First-principles data

Formula & Symmetry & System & Method & Remark & Result & measured \\
\hline
Zn3In2Se6 & R3 & +0.75% uniaxial strain along [11-20] & HSE06 & - & calculated Eg 1.90 eV & - \\
intermetallic Ru₈Ag & I4/mmm, No. 139 & - & r2SCAN & - & total magnetic moment per atom 0.64 Bohr magnetons per atom & - \\
intermetallic Nb₈Ru₃Cu₅ & P4mm, No. 99 & - & PBEsol & - & cell volume per atom 15.1 Å³ per atom & - \\
BaCuO2 & Cmmm & +1.6% uniaxial strain along [010] & r2SCAN+rVV10 & - & calculated Eg 0.00 eV & - \\
MgCuSSe & R3m, No. 160 & - & HSE06 & - & calculated Eg 0.00 eV & - \\
Li₂HgGeS₂Se₂ & Fmm2, No. 42 & -2% (001) biaxial strain & HSE06 & - & calculated minimum vertical band gap 2.265 eV; strain energy 3.837 meV/atom; average of the two in-plane principal stresses (tension taken as positive) -1.374 GPa & - \\
indium selenide (InSe) & - & 2D slab & r2SCAN & - & direction-averaged hole mass mh (harmonic mean) 3.946 m0 & - \\
Ge7Si & P-4m2 & +1% uniaxial strain along [100] & r2SCAN & - & strain energy 0.863 meV/atom; σ (uniaxial, tension positive) 1.493 GPa & - \\
MgHg₄SeTe₄ & Imm2, No. 44 & - & r2SCAN & - & cell volume per atom 33.6 Å³ per atom & - \\
MgCdAgInS₄ & Cm, No. 8 & sheared by +3.6% between the [001] and [010] axes & r2SCAN & - & energy at which optical absorption first reaches 10 per micrometre 3.256 eV; optical reflectance for 589 nm light 18.18 %; index of refraction n for 589 nm light 2.473; extinction coefficient at 589 nm 0.168; index of refraction n for 193 nm light 2.268; extinction coefficient at 193 nm 1.347 & - \\
tin sulfide (SnS₂) & Fd3̄m, No. 227 & at 1 gigapascals & HSE06 & - & me* 0.40 m0 & - \\
C₈H₄Cr₂Se₈P₂ & Cmce, No. 64 & - & HSE06 & doubtful: it includes the strain energy of another functional's geometry & heat of formation 0.76 eV per atom & - \\
intermetallic CrPd₉Au₂ & I4/mmm, No. 139 & I4/mmm-type order, 56% pairs of dissimilar atoms & r2SCAN & - & ρ 12.66 g cm⁻³; average distance from each atom to its closest neighbor 2.760 angstrom; a-axis length 5.574 angstrom; cell length c 23.71 angstrom & - \\
indium aluminum oxide (InAlO₃) & R3c, No. 161 & -1.5% (0001) biaxial strain & r2SCAN & - & static k value 12.0 & - \\
intermetallic La₅Ag₄Sn & P4/mmm, No. 123 & with the lattice vectors of La₅Ag₄Al & PBEsol & - & calculated Eg 0.00 eV & - \\
thortveitite-type Mn₂V₂O₇ & - & -2.4% equibiaxial strain in (001), other strain components zero & HSE06 & - & total magnetic moment per atom 0.91 Bohr magnetons per atom & - \\
lithium ruthenium oxide (Li₂RuO₃) & C2/c, No. 15 & C2-type order, 56% pairs of dissimilar atoms & SOGGA11 & - & mean density of states in a window of roughly ±0.4 eV centred on EF 0.533 states/eV per atom; spin polarisation in the vicinity of the Fermi level 5.45 %; maximum atom-resolved spin moment 0.825 μ_B & - \\
C7H16F3NO3S & P-1 & - & PET-OMAD-S+D3(BJ) (machine-learned potential) & - & cell volume per atom 9.4 Å³ per atom & volume 10.01 Å³/atom (173 K, diffraction) \\
scandium bismuth oxide (ScBiO₃) & Cc, No. 9 & - & PBEsol & - & minimum distance from Bi to its nearest neighbors 2.193 angstrom; longest center-to-vertex distance in the Bi coordination polyhedron 2.461 angstrom & - \\
HgZn₄S₂Te₃ & R3m, No. 160 & - & r2SCAN & - & cell volume per atom 26.1 Å³ per atom & - \\
MgCd₃SeTe₃ & P3m1, No. 156 & - & r2SCAN & - & me* 0.14 m0 & - \\
intermetallic AuAg₈ & I4/mmm, No. 139 & - & r2SCAN & - & a-axis length 8.733 angstrom; cell length c 4.090 angstrom; ρ 11.29 g cm⁻³; average distance from each atom to its closest neighbor 2.899 angstrom & - \\
Mn₂Hg₂STe₃ & R3m, No. 160 & - & r2SCAN & not the ground state & calculated Eg 0.00 eV & - \\
CoGeSi & P6₃/mmc, No. 194 & - & LDA & - & mean density of states in a window of roughly ±0.2 eV centred on EF 0.575 states/eV per atom & - \\